Calculated properties

Zr3Sc2Zn (space group P4/mmm) was studied in LDA, where its theoretical Eg equals 0.0 eV. Within r2SCAN, ordered ZnIn₁.₅Ga₀.₅O₄ (space group R-3m, rhombohedral) is found to have a mean atomic volume of 12 Å^3/atom. Within r2SCAN, η-AuSn₄ (space group Ccce, orthorhombic) (ε = +1.6% along [100], all other strain components zero) (remark: doubtful) is found to have an E_strained − E_unstrained of 2.149 meV/atom. Within r2SCAN, TlNaCu2Se2 (space group P-3m1) (on the lattice of KNaCu2Se2) is found to have a ⟨dNN⟩ of 2.663 Å and a mean Tl-site bond distance (CN = 12) of 3.376 Å. Within revTPSS, BaAl₂S₄ (space group I422, tetragonal) is found to have an electron effective mass m* of 0.65 m0. Within PBEsol, ZrTaW2Ge2 (space group P4mm) (on the lattice of ZrTaV2Ge2) is found to have a lowest optical-branch frequency at the BZ center (negative for an imaginary mode) of 99.72 1/cm. Au₂CdSiSe₂Te₂ (space group Fmm2, orthorhombic) was studied in HSE06, where its electron effective mass m* equals 0.05 m0. chalcopyrite CuInTe₂ (under biaxial strain of -1% in the (110) plane) was studied in HSE06, where its theoretical Eg equals 1.0 eV. Measurements on unstrained CuInTe2 (I-42d) find a band gap of 0.95 eV. MgLi₂SiSe₄ (space group Pmn2₁, orthorhombic) was studied in PET-MAD-S 1.6 (machine-learned potential) (remark: without LO-TO splitting), where its highest Γ-point phonon frequency equals 438 1/cm. Within r2SCAN, PbSnS₃ (space group C2/m, monoclinic) is found to have a theoretical direct gap Eg,dir of 0.899 eV. Experimentally, PbSnS3 (orthorhombic, Pnma) has a band gap of 1.05 eV. Within SCAN+rVV10, BaAl₂O₄ (space group C2, monoclinic) (-1.2% uniaxial deformation along [001]) (remark: doubtful) is found to have an E_strained − E_unstrained of 1.523 meV/atom and a uniaxial stress σ (positive in tension) of -2.582 GPa. Within PET-MAD-S 1.6 (machine-learned potential), Sr2CdSe2F2 (space group P-4m2) is found to have a single-crystal elastic constant C44 of 31.49 GPa, a Hill-averaged Poisson ratio of 0.273, a polycrystalline longitudinal elastic wave velocity vl of 4.234 km/s, a shear sound speed (polycrystalline) of 2.366 km/s and a Debye temperature from elastic constants of 278.3 K. Within r2SCAN, Pd₂AgCu₃ (space group P4/mmm, tetragonal) (remark: without LO-TO splitting) is found to have a highest Γ-point phonon frequency of 213 1/cm. SrNi₂Si₂ (space group I4/mmm, tetragonal) ((001)-plane biaxial strain: -3.6%, cell clamped out of plane) was studied in HSE06 (remark: without LO-TO splitting), where its highest Γ-point phonon frequency equals 364 1/cm. LiZnSbO₄ (space group I-4, tetragonal) was studied in PBEsol, where its lowest optical-branch frequency at the BZ center (negative for an imaginary mode) equals 137.1 1/cm, its direction-averaged optical dielectric constant equals 3.640 and its orientationally averaged refractive index in the long-wavelength limit equals 1.908. Within LDA, CuAuAg₄ (space group C2/m, monoclinic) is found to have a formation energy from the elements of 0.0 eV/atom. Within HSE06, CaCo₃B (space group Pm-3m, cubic) is found to have a magnetic moment per atom of 1.1 μB/atom. Zn₂HgSeTe₂ (space group Cm, monoclinic) was studied in HSE06, where its formation energy from the elements equals -0.5 eV/atom. PdNi₅ (space group P-6m2, hexagonal) was studied in revTPSS, where its magnetic moment per atom equals 0.6 μB/atom. TaAgAl (space group I4mm) was studied in PET-OMat-S (machine-learned potential), where its lowest optical-branch frequency at the BZ center (negative for an imaginary mode) equals 91.77 1/cm. CaF2 (space group Fm-3m) (+2% uniaxial strain along [110]) was studied in PBEsol, where its lowest optical-branch frequency at the BZ center (negative for an imaginary mode) equals 228.4 1/cm, its direction-averaged optical dielectric constant equals 2.319 and its orientationally averaged refractive index in the long-wavelength limit equals 1.523. When unstrained CaF2 (Fm-3m) is measured, the refractive index is 1.4 (average value). When unstrained CaF2 (fluorite, Fm-3m) is measured, the electronic permittivity is 2.05 (300 K, FT-IR reflectivity and transmittance with Lorentz fit). Within PBEsol, Pt₃Si (space group Pm-3m, cubic) is found to have a formation energy from the elements of -0.4 eV/atom. In the lab, Pt3Si (phase not stated) shows a formation enthalpy of -211 kJ/mol, or -0.546 eV/atom (298 K). Within PBEsol, ZnCd₂Al₃Bi₃S₃ (space group Cm, monoclinic) is found to have a lowest optical-branch frequency at the BZ center (negative for an imaginary mode) of 38.54 1/cm. YCoAl5 (space group P4/mmm) was studied in r2SCAN, where its mass density equals 3.933 g/cc, its ⟨dNN⟩ equals 2.595 Å, its lattice parameter a equals 4.180 Å, its unit-cell edge length c equals 6.834 Å and its mean Y-site bond distance (CN = 12) equals 2.978 Å. Within HSE06, L12 PdCu₃ (at 3 GPa) is found to have a N(E) within ~0.2 eV of EF of 0.280 states/eV per atom and a mean Fermi velocity ⟨vF⟩ of 9.214 10⁵ m/s. Within PET-OMat-S (machine-learned potential), ordered CaS₀.₅Te₀.₅ (space group R3m, rhombohedral) is found to have a mean κ_lat (T = 300 K) of 2.967 W/(m K), a lattice contribution to the thermal conductivity normal to the c axis at room temperature of 3.134 W/(m K), a c-axis lattice thermal conductivity at room temperature of 2.633 W/(m K) and an isotropic average of the lattice thermal conductivity tensor at room temperature in the absence of isotopic disorder of 3.023 W/(m K). ordered InTe₀.₅S₀.₅ (space group Pmn2₁, orthorhombic) (ε = +2% along [001], all other strain components zero) was studied in HSE06, where its theoretical direct gap Eg,dir equals 1.962 eV. Within HSE06, MoS₃ (space group Imma, orthorhombic) (under biaxial strain of -2% in the (001) plane) is found to have a theoretical Eg of 0.0 eV. Ba₂Sc₂O₅ (space group P4/mmm, tetragonal) was studied in r2SCAN, where its lattice parameter a equals 4.152 Å, its unit-cell edge length c equals 8.229 Å, its mass density equals 5.204 g/cc and its ⟨dNN⟩ equals 2.224 Å. Hf₂MoNi (space group P4/mmm, tetragonal) was studied in HSE06, where its formation energy from the elements equals -0.2 eV/atom. Within HSE06, Pb2Mn2S3Te (space group Pm) (remark: not the ground state) is found to have a theoretical Eg of 1.9 eV. Within r2SCAN, ordered In₀.₆Al₀.₄P₀.₈Sb₀.₂ (space group R3m, rhombohedral) ((0001)-plane biaxial strain: +4.5%, cell clamped out of plane) is found to have a N(E) within ~0.2 eV of EF of 0.022 states/eV per atom, an E_strained − E_unstrained of 46.28 meV/atom and an avg. in-plane stress (+ = tension) of 5.901 GPa.